Simulation summary

Formula	Symmetry	System	Functional	Volume [A^3/atom]	expt.
Ga2Al2SiO8	No. 12	-1.6% biaxial strain parallel to (001)	PBE	10.0	-
beta-ZrSi	No. 63	-	PBEsol	17.3	volume 17.49 Å³/atom (diffraction)
B3 BeSe	-	+1% [110] uniaxial strain	PBEsol	17.0	-
Cd5S3SeTe	Imm2	-	r2SCAN	27.9	-
Pd2TeSe3	P21	+2.4% biaxial strain in the (010) plane	PBEsol	20.9	-
Fe5Co3 intermetallic	No. 229	-3% biaxial strain parallel to (111)	EAM (force field)	11.0	-
zinc arsenide Zn3As2	No. 137	-	PBEsol	19.9	volume 20.33 Å³/atom (diffraction)
Heusler NbRu2Al	-	-	PBE	14.8	volume 14.43 Å³/atom (diffraction)